First-principles data

HSEsol gives N9Ta8V in R3m, rhombohedral (short dopant–dopant distance) a DOS within ~0.4 eV of EF of 0.032 states/eV per atom.
r2SCAN meta-GGA predicts that HfMn2(10-10) in P6_3/mmc, hexagonal (4.2 Å slab) (remark: doubtful: the cell isn't fully relaxed) has a DOS within ~0.2 eV of EF of 0.992 states/eV per atom, a spin polarisation of the electronic states near the Fermi level of -31.41 % and a max. atomic spin moment ms of 3.831 Bohr magnetons.
r2SCAN+D3(BJ) gives a sheet of Mo2SeTe3 in Pm (2 layers) an average distance from each atom to its closest neighbor of 2.642 Å, a thickness excluding van der Waals radii of 10.90 Å and an average interlayer spacing of 7.013 Å.
r2SCAN meta-GGA gives neutral O in an interstitial position in Si7Ti10 in P-31m, trigonal (periodic cell with 34 atoms) a DOS within ~0.4 eV of EF of 0.579 states/eV per atom.
rev-vdW-DF2 predicts that a neutral vacant Te site (site 3 of 3) in AuPd3Te8 in C2/m, monoclinic (periodic cell with 36 atoms) has a DOS within ~0.4 eV of EF of 0.494 states/eV per atom.
DFT (PBEsol) gives a neutral Ge antisite on the Si site (next to 1 Ge and 3 Si) in GeSi3 in Pmm2, orthorhombic (32-atom supercell, Ge-rich conditions) a defect formation energy of 0.1 eV.
HLE17 predicts that F3Na(11-20) in R-3m, rhombohedral (7.4 Å slab) has an EA of 7.8 eV.
OFR2 predicts that neutral O in an interstitial position in In4PtSr in P2_1/m, monoclinic (24-atom supercell, referenced to the pure elements) (remark: doubtful: it includes the strain energy of another functional's geometry) has a defect formation energy of -2.7 eV.
optPBE-vdW gives gold(0001) in R-3m, rhombohedral (4.8 Å slab) a DOS within ~0.2 eV of EF of 0.308 states/eV per atom.
r2SCAN+D3(BJ) gives a sheet of MgGa2Te4 in R-3m (2 layers) a cleavage energy of 0.3 J m⁻².
In the lab, GaPd (P213) shows a formation enthalpy of -143.2 kJ/mol (powder, direct synthesis calorimetry). r2SCAN+D3(BJ)-ATM gives FeSi-type GaPd (remark: doubtful: it includes the strain energy of another functional's geometry) an E_f of -0.7 eV per atom.
DFT (PBEsol) gives a slab cut parallel to the (100) plane of Pt2RhZn (film thickness ca. 8 Å, Miller indices {110} in the underlying tetragonal lattice, Pd substitution at the outermost Pt positions) a DOS within ~0.2 eV of EF of 1.015 states/eV per atom.
r2SCAN meta-GGA predicts that K5AuI4 in I4/mmm has an E_f of -1.5 eV per atom.
MVS predicts that Cd substituting for Ag (4-fold site) in Ag6SiSO8 in I41/amd (1 in 12) has a calculated largest eigenvalue gap in the neighborhood of the Fermi level of 0.934 eV and a calculated HOMO-LUMO gap of 0.000 eV.
r2SCAN meta-GGA gives a neutral vacant Cs site in CrCsSe2 in R-3m, rhombohedral (periodic cell with 52 atoms) a net spin magnetic moment per cell of 38 Bohr magnetons and a max. atomic spin moment ms of 3.185 Bohr magnetons.
SG4 gives Sn substituting for P in MgIn2P2 in P63/mmc (1 in 16) a DOS within ~0.4 eV of EF of 0.146 states/eV per atom.
HSE06 hybrid DFT gives a neutral S interstitial in Rb2Zn2OS2 in C2/m (28-atom cell) (remark: doubtful: the result may have an error that comes from the set-up or the analysis) a maximum change in position of a host atom of 1.345 Å.
r2SCAN meta-GGA gives neutral Li in an interstitial position in Ni2O6PbPt in R3, rhombohedral (periodic cell with 40 atoms) a DOS within ~0.4 eV of EF of 0.194 states/eV per atom, a net spin magnetic moment per cell of 0.081 Bohr magnetons and a max. atomic spin moment ms of 1.604 Bohr magnetons.
DFT (PBEsol) gives La3N2S in P-3m1, trigonal an elastic modulus C33 of 186.0 GPa, an elastic modulus C44 of 70.09 GPa, a ν_VRH of 0.283, a longitudinal acoustic velocity (polycrystalline average) of 5.396 km/s, a S-wave velocity of the polycrystalline material of 2.969 km/s and a Debye temperature derived from elastic moduli of 362.6 K.
DFT (PBEsol) predicts that C14 Be2Re(10-10) (3.8 Å slab) has a workfunction of 4.8 eV.
PET-MAD-S 1.6+D3(BJ) (machine-learned potential) predicts that a neutral S interstitial in HfSSe3Zr in P-3m1, trigonal (48-atom supercell, referenced to the pure elements) has a defect formation energy of 0.9 eV.
MACE-MPA-0 (machine-learned potential) predicts that BaLiP(11-20) in P6_3/mmc, hexagonal (4.5 Å slab) has a surface energy γ of 0.5 J m⁻².
DFT-LDA gives Pb4SSe4Sn in R3m, rhombohedral a calculated HOMO-LUMO gap of 0.067 eV.
r2SCAN meta-GGA gives the (001) surface of BaAgI3 in C2/m (10.2 Å film) a surface energy γ of 0.2 J m⁻².
r2SCAN meta-GGA predicts that Co3Ge2Si2 in Cm, monoclinic has a mean atomic volume of 13 Å3/atom.
r2SCAN meta-GGA gives the (10-10) surface of TiRhP in P-62m (10.8 Å film) (remark: doubtful: it includes the strain energy of another functional's geometry) a surface energy γ of 2.4 J m⁻².
HSE06 hybrid DFT predicts that the (100) surface of FeCoPd2 in I4/mmm (7.5 Å film) (remark: doubtful: the result may have an error that comes from the set-up or the analysis) has a max. atomic spin moment ms of 3.491 Bohr magnetons.
r2SCAN meta-GGA predicts that the (100) surface of Co2Pd2Ni3 in Imm2 (6.4 Å film) has a surface energy γ of 2.1 J m⁻².
HSE06 hybrid DFT predicts that Ba6RuPtPd8Au8 in P2 has a DOS within ~0.4 eV of EF of 0.263 states/eV per atom and a Ba3PtPd4Au4–Ba3RuPd4Au4 mixing energy (P2 endmembers as reference) of -7.623 meV per atom.
r2SCAN+SOC gives La5P4Sb(100) in C2/m, monoclinic (18.6 Å slab) a DOS within ~0.2 eV of EF of 0.145 states/eV per atom.
DFT-LDA gives Ir2Pu in Fd-3m, cubic a DOS within ~0.4 eV of EF of 2.169 states/eV per atom, a spin polarisation of the electronic states near the Fermi level of 70.80 % and a max. atomic spin moment ms of 4.701 Bohr magnetons.
r2SCAN+rVV10 gives Br3KSr(110) in Cmcm, orthorhombic (12.6 Å slab) an EA of 2.2 eV.